Zr3TiNb2N6 (Pm), +2% uniaxial strain along [100]
functional: PBE
volume: 11.4 Å³ per atom

CSi2O6 (C2)
functional: PBEsol
volume: 10.3 Å³ per atom

Pb3Sn2O7 (I4/mmm)
functional: SevenNet-l3i5 (machine-learned potential)
volume: 15.0 Å³ per atom

InGaSe2 (P3m1), +1.5% uniaxial strain along [11-20]
functional: PET-MAD-S 1.6+D3(BJ) (machine-learned potential)
volume: 26.9 Å³ per atom

MgZnO2 (P3m1), +1% biaxial strain in the (10-10) plane
functional: PBE+D3
volume: 12.3 Å³ per atom

Sc2Al3BN6 (Cm)
functional: SevenNet-0 (machine-learned potential)
volume: 10.8 Å³ per atom

In5Sb2As3 (C2)
functional: PET-OMat-S+D3(BJ) (machine-learned potential)
volume: 31.0 Å³ per atom

hexagonal tantalum diboride, -0.75% biaxial strain in the (0001) plane
functional: PBE
volume: 9.1 Å³ per atom
experiment: unstrained TaB2 (P6/mmm): volume = 8.93 Å³/atom (diffraction)

TiZrCN (P4/mmm)
functional: r²SCAN
volume: 11.4 Å³ per atom

HfTi3O8 (C2/m)
functional: rSCAN
volume: 10.9 Å³ per atom

FeGa2Se4 (I-42m)
functional: PBE
volume: 24.9 Å³ per atom

K2TaNbO6 (Fm-3m)
functional: WC
volume: 12.7 Å³ per atom